Calculated properties

Calculations on InAu2Bi in Pmmn, orthorhombic with DFT (r2SCAN) yield a cell parameter a of 4.395 Å, a lattice parameter b of 5.567 Å, a c of 7.873 Å, a density ρ of 12.38 g/cm^3 and an average nearest-neighbor distance of 2.838 Å.

Calculations on Y4N3 in R-3m, rhombohedral with DFT (PBEsol) yield a volume of 16.9 A^3/atom.

With MACE-MPA-0 (machine-learned potential), we obtain for TaVO4 in Pmc2_1, orthorhombic a Voigt–Reuss–Hill shear modulus of 43.54 GPa, a polycrystalline Young's modulus (Hill) of 113.8 GPa, a Poisson's ratio (Hill) of 0.307, a vL (polycrystal) of 4.944 km s⁻¹, an isotropic aggregate VS of 2.609 km s⁻¹ and a Debye characteristic temperature from elastic data of 371.2 K.

With r²SCAN+D3(BJ), we obtain for In2Cu in P-3m1, trigonal a density of states within about 0.2 eV of the Fermi energy of 0.358 states/eV per atom.

With DFT (PBEsol), we obtain for Co3Sn2 in P4/mmm (on the lattice of Co3Ga2) (remark: doubtful) a total magnetic moment per atom of 0.22 μ_B/atom.

Calculations on Ga6Al2Se5S3 in P3m1, trigonal (ε_biax = -1.5% in the (0001) plane) with rev-vdW-DF2 yield a volume of 23.2 A^3/atom.

Calculations on Ti6CrOsRu4 in Immm, orthorhombic with PET-OMat-S (machine-learned potential) yield a lowest zone-center optical phonon frequency (negative if imaginary) of 131.9 cm^-1.

Calculations on Ni4ZnO8 in R-3m, rhombohedral with DFT (r2SCAN) yield a density of states within about 0.4 eV of the Fermi energy of 0.289 states/eV per atom, a degree of spin polarisation around EF of 11.69 % and a maximum spin magnetic moment on a single atom of 1.631 Bohr magnetons.

With hybrid DFT (HSE06), we obtain for TiRhCu4 in F-43m a density of states within about 0.2 eV of the Fermi energy of 0.527 states/eV per atom.

Calculations on CrS in P63/mmc (+1.2% biaxial strain in the (0001) plane) with DFT (LDA) yield a density of states within about 0.2 eV of the Fermi energy of 1.170 states/eV per atom, an average electron speed at the Fermi level of 1.898 10⁵ m/s, a maximum spin magnetic moment on a single atom of 1.566 Bohr magnetons, an E_MCA (positive: easy axis, negative: easy plane) of 0.012 meV atom⁻¹, a volumetric magnetocrystalline anisotropy Kmc (positive for easy axis, negative for easy plane) of 0.153 MJ/m³ and an orbital moment of the most magnetic element of -0.036 Bohr magnetons. Measurements on unstrained CrS (monoclinic, C2/c) find an ordered moment of 3.4 μB (for Cr, neutron diffraction).

Calculations on Ga5BN5P in Cm, monoclinic with hybrid DFT (HSE06) yield a calculated bandgap of 0.83 eV.

Calculations on orthorhombic Sr2Si in Pnma, orthorhombic with MACE-MPA-0 (machine-learned potential) yield a volume of 32.5 A^3/atom. Measurements on Sr2Si (Pnma) find a volume of 33.35 Å³/atom (diffraction).

With PET-OMAD-S+D3(BJ) (machine-learned potential), we obtain for Al3B4P5As2 in Imm2, orthorhombic an E_form of -0.21 eV/atom.

Calculations on W2Mo2Se3Te5 in P3m1, trigonal (ε_biax = -1.5% in the (0001) plane) with r²SCAN+rVV10 yield a cell parameter a of 3.403 Å, a c of 27.79 Å, a density ρ of 8.547 g/cm^3, an average nearest-neighbor distance of 2.625 Å, a shortest W–neighbor distance in the first coordination shell of 2.546 Å and a first-shell W bond distance (max.) of 2.712 Å.

With OFR2, we obtain for CrRh in Pmma a density of states within about 0.2 eV of the Fermi energy of 1.022 states/eV per atom and an average electron speed at the Fermi level of 3.485 10⁵ m/s.

Calculations on C2I4O2Pt2 in C2/c (-1.5% biaxial strain in the (001) plane) with HSE06+D3(BJ) yield a calculated lowest direct band-gap energy E_dir of 2.622 eV.

With SevenNet-l3i5 (machine-learned potential), we obtain for IrCo6 in R-3m an E_form of 0.04 eV/atom.

Calculations on CsKMg2BiSb in Aem2, orthorhombic with M05-2X yield a calculated bandgap of 2.95 eV.

Calculations on Y5ScPt3Pd3 in Imm2, orthorhombic with r²SCAN+SOC yield a volume of 20.6 A^3/atom.

With PBEsol+SOC, we obtain for LaCrC2 in Amm2, orthorhombic a density of states within about 0.2 eV of the Fermi energy of 0.382 states/eV per atom, a maximum spin magnetic moment on a single atom of 1.435 Bohr magnetons and a largest orbital moment magnitude on any atom of 0.009 Bohr magnetons.

With DFT (PBEsol), we obtain for LuCrO4 in C2/c, monoclinic (cell parameters taken from LuMoO4) a total magnetic moment per atom of 0.17 μ_B/atom.

Calculations on Au3Cu2 in R-3m, rhombohedral with DFT (PBEsol) yield a density ρ of 15.84 g/cm^3, an average nearest-neighbor distance of 2.618 Å, a cell parameter a of 2.791 Å, a c of 33.47 Å and an average of the 12 shortest interatomic distances from the Au site of 2.834 Å.

Calculations on CsSbTe2 in R3m, rhombohedral with DFT (PBEsol) yield a calculated bandgap of 0.67 eV.

With PET-MAD-S 1.6 (machine-learned potential), we obtain for Au4SnGeSb2 in Imma (Imma order with 46% unlike pairs) (remark: doubtful: it relaxed to a cell whose proportions differ from the given one's by over 8%) a volume of 22.1 A^3/atom.

Calculations on Ti2Ir3Ru3 in P-3m1 with vdW-DF-C09 yield a density of states within about 0.4 eV of the Fermi energy of 1.013 states/eV per atom.

Calculations on In3Al2P4As in R3m, rhombohedral with AM05 yield a direction-averaged hole mass mh (harmonic mean) of 0.218 m0.

With DFT (r2SCAN), we obtain for Fe4As3PSe4 in P-1 (P-1 order with 50% unlike pairs) a volume of 15.4 A^3/atom.

With PET-OMat-S (machine-learned potential), we obtain for Ti3Ga in Cmcm an E_form of -0.32 eV/atom.

Calculations on Nb2AuAl3 in R-3m, rhombohedral with DFT (PBEsol) yield a volume of 15.8 A^3/atom.

Calculations on Hf2FeIr3 in Cmmm, orthorhombic with r²SCAN+rVV10 (remark: doubtful: it includes the strain energy of another functional's geometry) yield an E_form of -0.77 eV/atom.

With hybrid DFT (HSE06), we obtain for NaBaHgSb in F-43m, cubic an E_form of -0.75 eV/atom.

With DFT (PBEsol), we obtain for NiAgCuAl5 in P3m1 a volume of 14.9 A^3/atom.